In experiments on CePt (Cmcm), a = 3.884, b = 10.845, c = 4.516 Å (diffraction, on the paper's own axes). revTPSS predicts that CePt (space group Cmcm) has an a of 3.783 Å, a lattice parameter b of 10.943 Å and a unit-cell edge length c of 4.403 Å.
Experiment gives TaCl4 (C2/m) a volume of 24.57 Å³/atom (diffraction). r2SCAN+D4 predicts that TaCl4 (space group C2/m) has a mean atomic volume of 25 Å³ per atom.
vdW-DF-cx gives kesterite-type Cu2ZnGeS4 a mean atomic volume of 18 Å³ per atom.
Experiment gives Be2B (Fm-3m) a bulk modulus of 126 GPa (ceramic, ultrasonic velocity). r2SCAN+D3 predicts that antifluorite Be2B (space group Fm-3m) has an incompressibility of 152 GPa.
Measurements on FeSi2 (Cmce) find a formation enthalpy of -19.4 kcal/mol (β-lebeauite, 298 K). revPBE predicts that FeSi2 (space group Cmce) has a formation energy per atom of -0.4 eV/atom.
In experiments on CaMoO4 (I41/a), the refractive index is 1.974 (powellite, tetragonal, at 589 nm) and the size of the birefringence is 0.011 (powellite, at 589 nm). r2SCAN with independent particles and HSE06's gap, at long wavelengths gives scheelite-type CaMoO4 (r2SCAN-optimized structure) an optical refractive index of 2.06 and a Δn of 0.0613.
GGA-PBE predicts that L21 Ni2TaAl has a formation energy per atom of -0.5 eV/atom.
Measurements on ErFeO3 (Pnma) find an ordered moment of 4.6 μB (for Fe, 43 K). PBE+D3 predicts that ErFeO3 orthoferrite (remark: 4f moments left out) has a site-resolved spin magnetic moment of Fe of 3.50 μ_B.
r²SCAN predicts that B2 ZrCo has a net spin moment of 0.5 μ_B/atom.
Measurements on TiAl (γ, P4/mmm) find a bulk modulus of 111 GPa. BEEF-vdW predicts that γ-TiAl (space group P4/mmm) has an incompressibility of 117 GPa.
Experimentally, BAs (F-43m) has a band gap of 1.82 eV (zincblende). an optimally tuned hybrid with spin-orbit coupling predicts that cubic BAs (r2SCAN-optimized structure) has a calculated bandgap energy of 1.9 eV.
As measured, Fe3Ga (Pm-3m) has a volume of 12.67 Å³/atom (diffraction). r²SCAN predicts that D03 Fe3Ga (space group Fm-3m) has a mean atomic volume of 12 Å³ per atom.